Calculated properties

## HfTi3Si3Ge (Pm), Zr substituting for Ti (site 3 of 3), 1 in 12
r²SCAN results
D(E) averaged from about 0.4 eV below to about 0.4 eV above E_F: 0.354 states/eV per atom

## AsBaBr (Cc)
PET-OMat-S (machine-learned potential) results
softest optical mode frequency at q = 0 (negative if unstable): 34.83 1/cm

## Pb3SSe2 (Immm)
PBEsol results
formation enthalpy: -0.54 eV atom⁻¹

## diamond-cubic Ge (Fd-3m)
LDA results
D(E) averaged from about 0.4 eV below to about 0.4 eV above E_F: 0.028 states/eV per atom

## tantalum pentoxide (Pmmn)
HSE06@PBE results
theoretical smallest valence-to-conduction band gap at the same k-point: 4.702 eV
lab value: Ta2O5 (Amm2): band gap 4.0 eV (powder, diffuse reflectance)

## SSb6Te8 (C2/m), two-dimensional crystal, 2 layers
PBE+D3(BJ) results
valence band maximum below the vacuum level: 4.75 eV

## zinc silicate(010) surface (Pbam), 9.4 Å film
PBEsol results
electron affinity (EA): 3.61 eV

## FeRhSi (P-62m)
rev-vdW-DF2 results
total magnetic moment per atom: 0.87 μB per atom

## BiSbTe3, V_Sb^0 in a sheet, 20-atom cell
LDA results
remark: doubtful
E_vac − E_F: 4.62 eV

## Si2GeP3, sheet
PBEsol+D3 results
mixing energy relative to isostructural GeP and SiP sheets: 2.707 meV atom⁻¹

## S2Se6WZr3 (P3m1), V_Se^0 (site 6 of 6), 36-atom cell, from the pure elements
rVV10 results
formation energy: 2.53 eV

## TiTaWMo (Cmm2)
EAM (force field) results
bulk modulus: 201 GPa